Calculated properties

## TlInF3 (space group I4/mmm)
DFT-HSE06 results
volume: 19.3 Å³/atom

## zinc cadmium tin oxide (ZnCdSn2O6) (space group R3)
DFT-r2SCAN results
volume: 11.9 Å³/atom

## Pr-Pd-Ga compound PrPdGa (space group Pnma)
SevenNet-l3i5 (machine-learned potential) results
volume: 21.7 Å³/atom

## Mg2ZnHgSi4As8 (space group Pm)
N12 results
volume: 22.8 Å³/atom

## Zr-Ga compound Zr2Ga (space group P63/mmc)
r2SCAN+D3(BJ) results
volume: 19.6 Å³/atom
experiment: Zr2Ga (I4/mcm): volume = 20.39 Å³/atom (diffraction)

## Sc3CoAl3Sn2 (space group P-62m)
DFT-r2SCAN results
volume: 19.0 Å³/atom

## SrRuGe3 (space group P63/mmc)
MACE-MPA-0 (machine-learned potential) results
volume: 20.1 Å³/atom

## Pd-Pt-Cu compound PdPtCu2 (space group P4/mmm)
r2SCAN+SOC results
volume: 13.3 Å³/atom

## barium copper arsenide (BaCuAs) (space group P213)
DFT-HSE06 results
volume: 25.6 Å³/atom

## Fe2As2SbP (space group C2/m)
MS0 results
volume: 15.4 Å³/atom

## CrIrCo2 (space group Cmcm)
PET-OMat-S (machine-learned potential) results
volume: 11.6 Å³/atom

## WMo4S5Se5 (space group Cm)
r2SCAN+D3(BJ) results
volume: 19.2 Å³/atom

## YSeO3F (space group P21/m)
DFT-PBEsol results
volume: 16.5 Å³/atom

## elpasolite Cs2NaLaBr6 (space group Fm-3m)
PBEsol+D3(BJ) results
volume: 35.6 Å³/atom

## rubidium potassium lithium arsenide (RbKLiAs) (space group P21/m)
DFT-r2SCAN results
volume: 31.9 Å³/atom

## Na5LiBi2O8 (space group Cmmm)
DFT-r2SCAN results
volume: 12.6 Å³/atom

## ZnCu4 (space group C2/m)
DFT-PBEsol results
volume: 11.7 Å³/atom

## Fr2ScAgCl6 (space group Fm-3m)
TPSS results
volume: 29.8 Å³/atom

## Cr-Ru compound Cr4Ru (space group I4/m)
DFT-r2SCAN results
volume: 11.8 Å³/atom

## γ-TaNO
DFT-PBEsol results
volume: 13.4 Å³/atom
experiment: volume = 13.51 Å³/atom (diffraction)

## radium cadmium arsenide (RaCd2As2) (space group P-3m1)
PET-MAD-S 1.6 (machine-learned potential) results
volume: 29.1 Å³/atom

## Hf2Zr2Ir2CoNi (space group P-4m2)
DFT-HSE06 results
volume: 17.1 Å³/atom

## Zr4SnPN2 (space group P-6m2)
DFT-r2SCAN results
volume: 16.3 Å³/atom

## InSbGeTe4 (space group R3m)
r2SCAN+rVV10 results
volume: 30.4 Å³/atom

## Sr-Zn-In-Ga compound SrZn2InGa (space group I4mm)
PET-OMat-S (machine-learned potential) results
volume: 23.0 Å³/atom

## Y-Sc-Sn compound YScSn (space group P4/nmm)
SevenNet-0 (machine-learned potential) results
volume: 27.0 Å³/atom

## Y4N2STeSe (space group Cm)
PET-OMat-S+D3(BJ) (machine-learned potential) results
volume: 22.4 Å³/atom

## lithium silver fluoride (LiAgF2) (space group P4/mmm)
optB88-vdW results
volume: 13.5 Å³/atom

## silver aluminum sulfide (AgAlS2) (space group P3m1)
vdW-DF3-opt2 results
volume: 18.3 Å³/atom
experiment: volume = 18.14 Å³/atom (diffraction)

## Ag4Hg2SiGeS6Te2 (space group Pm)
PET-OMat-S+D3(BJ) (machine-learned potential) results
volume: 24.0 Å³/atom

## CaCu2As2 (space group P-3m1)
PET-OMAD-S (machine-learned potential) results
volume: 18.6 Å³/atom

## Ti-Ag-Cu-Ga compound TiAgCuGa (space group F-43m)
DFT-r2SCAN results
volume: 14.9 Å³/atom